Formula  Symmetry  Case  Method  Result  measured
Sn2GeSi3N8  C2  biaxially strained by +1.6% in the (001) plane  PBE  lattice parameter a 9.877 Å; b-axis lattice constant 7.035 Å; cell length c 6.847 Å; theoretical density 4.993 g/cm3; average distance from each atom to its closest neighbor 1.813 Å; distance from nitrogen to the closest atom in its first coordination shell 1.745 Å  -
SnBaCs2I6  P4/m  biaxially strained by -1% in the (001) plane  PBEsol  lattice parameter a 8.633 Å; cell length c 6.573 Å; theoretical density 4.350 g/cm3; average distance from each atom to its closest neighbor 3.305 Å; distance from iodine to the closest atom in its first coordination shell 3.089 Å; longest I bond length in the first coordination shell 3.341 Å  -
ordered GaP0.625As0.375  Pm  biaxially strained by +1.5% in the (100) plane  PBE  lattice parameter a 6.780 Å; b-axis lattice constant 4.003 Å; cell length c 13.19 Å; theoretical density 4.350 g/cm3; average distance from each atom to its closest neighbor 2.412 Å; distance from arsenic to the closest atom in its first coordination shell 2.467 Å  -
CdSnSe2  -  isolated sheet, uniaxial strain of +1.5% parallel to the shortest primitive vector  r²SCAN  lattice parameter a 4.087 Å; b-axis lattice constant 11.18 Å; average distance from each atom to its closest neighbor 2.633 Å; thickness between the outermost atoms 3.347 Å; distance from selenium to the closest atom in its first coordination shell 2.604 Å; longest Se bond length in the first coordination shell 2.822 Å  -
Rh4PdNiS8  F-43m  pressure: 3 GPa  PBE  lattice parameter a 9.769 Å; theoretical density 5.936 g/cm3; average distance from each atom to its closest neighbor 2.281 Å; distance from rhodium to the closest atom in its first coordination shell 2.354 Å; longest Rh bond length in the first coordination shell 2.379 Å; dilatation ΔV/V -2.328 %  -
Sc2Ni2Sn  P4/mbm  -0.75% uniaxial strain along [001]  PBE  lattice parameter a 7.133 Å; cell length c 3.378 Å; theoretical density 6.300 g/cm3; average distance from each atom to its closest neighbor 2.632 Å; distance from scandium to the closest atom in its first coordination shell 2.682 Å; longest Sc bond length in the first coordination shell 2.711 Å  unstrained Sc2Ni2Sn (P4/mbm): a = 7.093, c = 3.38 Å (diffraction)
Mo4S3Te5  Pm  -  PBE+D3(BJ)  lattice parameter a 6.081 Å; b-axis lattice constant 3.337 Å; cell length c 12.81 Å; theoretical density 7.148 g/cm3; average distance from each atom to its closest neighbor 2.559 Å; conventional unit-cell parameter β 91.92 degrees  -
ordered In0.5Al0.5Sb  R3m  -  PBE  lattice parameter a 4.545 Å; cell length c 22.29 Å; theoretical density 4.815 g/cm3; average distance from each atom to its closest neighbor 2.740 Å; distance from aluminum to the closest atom in its first coordination shell 2.692 Å; longest Al bond length in the first coordination shell 2.751 Å  -
Zr2Hf2C3N  R-3m  biaxially strained by -1.2% in the (0001) plane  PBEsol  lattice parameter a 3.226 Å; cell length c 32.16 Å; theoretical density 10.13 g/cm3; average distance from each atom to its closest neighbor 2.266 Å; distance from carbon to the closest atom in its first coordination shell 2.234 Å; longest C bond length in the first coordination shell 2.347 Å  -
SnFeCu2S4  I-42m  +3% uniaxial strain parallel to [110]  PBE  lattice parameter a 5.568 Å; cell length c 10.54 Å; theoretical density 4.373 g/cm3; average distance from each atom to its closest neighbor 2.337 Å; distance from sulfur to the closest atom in its first coordination shell 2.305 Å; longest S bond length in the first coordination shell 2.528 Å  unstrained SnFeCu2S4 (tetragonal (stannite), I-42m): a = 5.434 Å; unstrained SnFeCu2S4 (stannite, I-42m): density 4.4 g/cm³ (average for mineral)
ordered Hf0.75Ti0.25O2  C222  -  PBE  lattice parameter a 5.587 Å; b-axis lattice constant 10.40 Å; cell length c 5.593 Å; theoretical density 7.272 g/cm3; average distance from each atom to its closest neighbor 2.017 Å; distance from titanium to the closest atom in its first coordination shell 1.973 Å  -
rock-salt NaBr  -  -  PBE  lattice parameter a 6.036 Å; theoretical density 3.107 g/cm3; average distance from each atom to its closest neighbor 3.018 Å  a = 5.96 Å (rock-salt (B1), 298 K), density 3.21 g/cm³ (cubic, 293 K)
VTi2WO8  Cmm2  -  r²SCAN  lattice parameter a 6.524 Å; b-axis lattice constant 6.609 Å; cell length c 5.939 Å; theoretical density 5.947 g/cm3; average distance from each atom to its closest neighbor 1.937 Å  -
spinel Fe2CoO4  Fd-3m  -  PBE+U  lattice parameter a 8.516 Å  a = 8.38 Å
FeSrO2  P4/mmm  biaxially strained by +0.8% in the (001) plane  PBEsol  lattice parameter a 3.868 Å; cell length c 3.452 Å; theoretical density 5.641 g/cm3; average distance from each atom to its closest neighbor 2.099 Å; distance from oxygen to the closest atom in its first coordination shell 1.934 Å; longest O bond length in the first coordination shell 1.934 Å  unstrained FeSrO2 (P4/mmm): a = 3.991, c = 3.475 Å (295 K, synchrotron powder X-ray diffraction)
MgCdSn2O6  R3  +2% uniaxial strain along [1-100]  PBEsol  lattice parameter a 5.468 Å; cell length c 14.36 Å; theoretical density 6.391 g/cm3; average distance from each atom to its closest neighbor 2.072 Å; distance from tin to the closest atom in its first coordination shell 2.044 Å; longest Sn bond length in the first coordination shell 2.148 Å  -
Ta2ScYO8  P2  +1% uniaxial strain parallel to [010]  PBEsol  lattice parameter a 4.935 Å; b-axis lattice constant 5.702 Å; cell length c 5.171 Å; theoretical density 7.128 g/cm3; average distance from each atom to its closest neighbor 1.965 Å; distance from tantalum to the closest atom in its first coordination shell 1.891 Å  -
GeTeO4  Cmmm  -  PBEsol  lattice parameter a 6.756 Å; b-axis lattice constant 6.798 Å; cell length c 3.095 Å; theoretical density 6.172 g/cm3; average distance from each atom to its closest neighbor 1.962 Å; distance from germanium to the closest atom in its first coordination shell 1.900 Å  -
InBi2SbTe6  R3m  biaxially strained by +2.4% in the (0001) plane  PBE+D3(BJ)  lattice parameter a 4.430 Å; cell length c 57.76 Å; theoretical density 7.206 g/cm3; average distance from each atom to its closest neighbor 3.063 Å; distance from tellurium to the closest atom in its first coordination shell 2.942 Å; longest Te bond length in the first coordination shell 3.254 Å  -
MgCdS2  R-3m  -  PBE  lattice parameter a 3.797 Å; cell length c 18.61 Å; theoretical density 4.306 g/cm3; average distance from each atom to its closest neighbor 2.662 Å; distance from cadmium to the closest atom in its first coordination shell 2.736 Å; longest Cd bond length in the first coordination shell 2.736 Å  -
TaTiSi2  Pmm2  -  PBEsol  lattice parameter a 3.516 Å; b-axis lattice constant 3.772 Å; cell length c 4.496 Å; theoretical density 7.936 g/cm3; average distance from each atom to its closest neighbor 2.586 Å  -
Ti5PbBa4O15  P4/mmm  -0.5% uniaxial strain parallel to [110]  r²SCAN  lattice parameter a 3.979 Å; cell length c 19.95 Å; theoretical density 6.497 g/cm3; average distance from each atom to its closest neighbor 2.150 Å; distance from titanium to the closest atom in its first coordination shell 1.951 Å; longest Ti bond length in the first coordination shell 2.009 Å  -
Sn2OH2  C2/m  biaxially strained by -0.75% in the (010) plane  rev-vdW-DF2  lattice parameter a 8.982 Å; b-axis lattice constant 7.705 Å; cell length c 4.842 Å; theoretical density 5.082 g/cm3; average distance from each atom to its closest neighbor 2.002 Å; distance from tin to the closest atom in its first coordination shell 1.923 Å  -
ordered Hf0.5Zr0.5  P-6m2  pressure: 3 GPa  PBEsol  lattice parameter a 3.140 Å; cell length c 5.031 Å; theoretical density 10.42 g/cm3; average distance from each atom to its closest neighbor 3.101 Å; distance from hafnium to the closest atom in its first coordination shell 3.101 Å; longest Hf bond length in the first coordination shell 3.140 Å  -
ordered Mg0.375Zn0.625O  C2  -  PBE  lattice parameter a 7.914 Å; b-axis lattice constant 7.928 Å; cell length c 6.564 Å; theoretical density 4.256 g/cm3; average distance from each atom to its closest neighbor 1.968 Å; conventional unit-cell parameter β 90.01 degrees  -
RuNiAl2  Cmmm  P4/mmm order with 67% unlike pairs  PBEsol  lattice parameter a 6.026 Å; b-axis lattice constant 11.54 Å; cell length c 2.880 Å; theoretical density 7.090 g/cm3; average distance from each atom to its closest neighbor 2.534 Å  -
Li2SrTaNbO7  I4mm  -  PBEsol  lattice parameter a 3.947 Å; cell length c 18.08 Å; theoretical density 5.746 g/cm3; average distance from each atom to its closest neighbor 2.028 Å  -
Cd4PTe2Br  Pmm2  -  PBE  lattice parameter a 4.557 Å; b-axis lattice constant 9.356 Å; cell length c 6.391 Å; theoretical density 4.971 g/cm3; average distance from each atom to its closest neighbor 2.657 Å; distance from tellurium to the closest atom in its first coordination shell 2.779 Å  -
ordered Sn0.875Si0.125  Cm  biaxially strained by +1.5% in the (001) plane  PBEsol  lattice parameter a 17.01 Å; b-axis lattice constant 4.580 Å; cell length c 7.780 Å; theoretical density 5.353 g/cm3; average distance from each atom to its closest neighbor 2.732 Å; distance from silicon to the closest atom in its first coordination shell 2.652 Å  -
CuPt6Si  P4/mmm  pressure: 1.5 GPa  PBEsol  lattice parameter a 3.846 Å; cell length c 7.671 Å; theoretical density 18.47 g/cm3; average distance from each atom to its closest neighbor 2.705 Å; ⟨d⟩ from the Cu site to its 12 NNs 2.727 Å  -
YBCO (YBa2Cu3O7)  -  +3% uniaxial strain along [100]  r²SCAN  lattice parameter a 3.927 Å; b-axis lattice constant 3.832 Å; cell length c 11.55 Å; theoretical density 6.367 g/cm3; average distance from each atom to its closest neighbor 2.087 Å; distance from yttrium to the closest atom in its first coordination shell 2.395 Å  YBa2Cu3O7 (Pmmm): a = 3.814, b = 3.881, c = 11.639 Å (diffraction, on the paper's own axes); unstrained YBa2Cu3O7 (orthorhombic, Pmmm): density 6.3 g/cm³ (ceramic, 298 K, theoretical full density, oxygen-deficient O7-y)
Ni2PdPt  C2/m  +2% uniaxial strain parallel to [100]  PBEsol  lattice parameter a 8.659 Å; b-axis lattice constant 2.657 Å; cell length c 4.591 Å; theoretical density 13.41 g/cm3; average distance from each atom to its closest neighbor 2.604 Å; distance from palladium to the closest atom in its first coordination shell 2.628 Å  -